Calculated properties

Q: What does r²SCAN+D3(BJ)-ATM give for the (100) face of Ga3NPSb (space group Imm2) (3.7 Å slab)?
A: The mean density of states in a window of roughly ±0.2 eV centred on E_F is 0.169 states/eV per atom.

Task: estimate the r2SCAN meta-GGA result for NbAlSc2O7 (space group Cm) (remark: doubtful).
Answer: hole effective mass m_h* harmonically averaged over directions 3.513 m_e

Task: estimate the mBJ result for F substituting for O (site 2 of 2) in LiBiZr2O6 (space group R3) (8.33% F).
Answer: total spin moment m_s of the cell 1 μB and maximum local spin moment 0.580 μB

Task: estimate the DFT (PBEsol) result for a neutral Cu-site vacancy (VCu) in Al2CuCo2 (space group R-3m) (vs. pure elements, 35 atoms/cell).
Answer: formation enthalpy 1.7 eV

Task: estimate the LAK result for a neutral Pd vacancy (site 2 of 3) in Ca4RhPd3 (space group P4/mmm) (32-atom cell, from the pure elements) (remark: doubtful: it includes the strain energy of another functional's geometry).
Answer: formation enthalpy 1.1 eV

Task: estimate the r²SCAN+D3(BJ)-ATM result for In3Na (space group Pm-3m) (remark: doubtful).
Answer: mean density of states in a window of roughly ±0.4 eV centred on E_F 0.366 states/eV per atom

Task: estimate the r²SCAN+SOC result for the (001) face of Rh4Ir5 (space group I4/mmm) (7.6 Å slab).
Answer: theoretical energy gap 0.0 eV

Task: estimate the HISS result for PaCs2F7 (space group C2/c).
Answer: theoretical energy gap 7.4 eV

Task: estimate the r2SCAN meta-GGA result for the (110) face of Y2SiSe (space group I4_1/amd) (8.1 Å slab).
Answer: avg. NN distance r_NN 2.805 angstrom, film thickness (nucleus to nucleus) 6.330 angstrom and minimum interatomic distance 2.746 angstrom

Q: What does r²SCAN+D4 give for the (100) surface of CaAuIn (space group Pnma) (14.6 Å film)?
A: The mean density of states in a window of roughly ±0.2 eV centred on E_F is 0.461 states/eV per atom.

Q: What does HSE06 hybrid DFT give for Y-site Al (AlY) (site 2 of 2) in YGd3O6 (space group R-3) (sublattice concentration 1/4)?
A: The theoretical largest gap near E_F is 5.442 eV, the theoretical energy gap between occupied and unoccupied states is 5.442 eV, the total spin moment m_s of the cell is 84 μB and the maximum local spin moment is 6.926 μB.

Q: What does r2SCAN meta-GGA give for the (0001) face of NiMgO3 (space group R-3) (4.5 Å slab)?
A: The surface energy γ is 1.2 J/m^2.

Task: estimate the BEEF-vdW result for the (110) face of Zr3HfCN3 (space group P4mm) (11.4 Å slab) (remark: doubtful: it includes the strain energy of another functional's geometry).
Answer: surface energy γ 1.6 J/m^2

Task: estimate the DFT-LDA result for the (311) face of CaF2 (space group Fm-3m) (6.5 Å slab).
Answer: ionization potential (IP) 8.4 eV
In the lab, CaF2 (Fm-3m) shows an ionisation energy of 11.96 eV (printed as work function, counted from valence band top).

Q: What does r2SCAN meta-GGA give for the (010) surface of TiAu9 (space group C2/m) (8.0 Å film)?
A: The surface energy γ is 1.3 J/m^2.

Q: What does r2SCAN meta-GGA give for Pb substituting for As in BaRu2AsP (space group I4mm) (1 in 5)?
A: The mean density of states in a window of roughly ±0.4 eV centred on E_F is 0.381 states/eV per atom.

Q: What does sX-LDA give for RhLiCs2Cl6 (space group P-3m1)?
A: The theoretical largest gap near E_F is 3.634 eV and the theoretical energy gap between occupied and unoccupied states is 3.634 eV.

Task: estimate the r2SCAN meta-GGA result for Cd4Se3S (space group P-43m).
Answer: formation energy referenced to the F-43m phases of CdS and CdSe 4.026 meV per atom

Q: What does DFT-LDA give for rock-salt ScP (space group Fm-3m)?
A: The cell volume per atom is 18 Å³/atom.
Experiment gives it a volume of 18.74 Å³/atom (diffraction).

Q: What does vdW-DF2 give for a neutral P vacancy in LaIrSiP (space group P4/nmm) (32-atom cell)?
A: The mean density of states in a window of roughly ±0.4 eV centred on E_F is 0.376 states/eV per atom.

Task: estimate the r2SCAN meta-GGA result for a (001)-oriented film of ScYSb2 (approx. thickness: 8 Å, orientation: {110} (parent cubic basis), substitution: P for outermost Sb).
Answer: CBM depth below vacuum 3.3 eV

Task: estimate the PBEsol+DMFT result for Ni12Zr2Si7 (space group P-3).
Answer: largest paramagnetic-state d-shell local moment at long times 0.063 μB and largest instantaneous d-electron local moment 0.991 μB

Q: What does r2SCAN meta-GGA give for the (001) surface of Mn2Fe2Co3 (space group I4/mmm) (9.9 Å film)?
A: The net magnetization is 2.7 μB/atom.

Task: estimate the vdW-DF2 result for Ir substituting for In in β-InSe (space group P63/mmc) (1 in 16) (remark: doubtful: it includes the strain energy of another functional's geometry).
Answer: energy of substitution 2.6 eV

Q: What does DFT-LDA give for Ir2YB2 (space group Fddd)?
A: The theoretical energy gap is 0.0 eV.

Task: estimate the HSE06 hybrid DFT result for the (110) surface of Hf3Mn2Pd (space group P4/mmm) (4.5 Å film).
Answer: mean density of states in a window of roughly ±0.2 eV centred on E_F 0.419 states/eV per atom, spin polarization near E_F 22.79 % and maximum local spin moment 3.785 μB

Q: What does DFT-LDA give for a freestanding sheet of Y2GeCl2 (space group R-3m) (1-layer)?
A: The CBM depth below vacuum is 4.5 eV.

Task: estimate the r²SCAN+SOC result for a neutral Pd-site vacancy (VPd) (site 3 of 5) in CuPd14Ta (space group P4/mmm) (32-atom simulation cell).
Answer: mean density of states in a window of roughly ±0.4 eV centred on E_F 0.971 states/eV per atom

Q: What does r2SCAN meta-GGA give for a (110)-oriented film of GaAgAuSc (approximately 9 Å thick, with Zn on the outermost Ag sites)?
A: The mean density of states in a window of roughly ±0.2 eV centred on E_F is 0.433 states/eV per atom.

Task: estimate the DFT (PBEsol) result for Ag-site In (InAg) in Ag3AuPt2 (space group P-3m1) (sublattice concentration 1/18).
Answer: mean density of states in a window of roughly ±0.4 eV centred on E_F 0.398 states/eV per atom

Q: What does HSE06 hybrid DFT give for the (101) face of Rh3Si (space group I4/mcm) (8.6 Å slab)?
A: The mean density of states in a window of roughly ±0.2 eV centred on E_F is 0.530 states/eV per atom.

Q: What does r²SCAN+rVV10 give for Pd3Ni2CoTi6 (space group Cmmm)?
A: The ΔH_f is -0.4 eV per atom.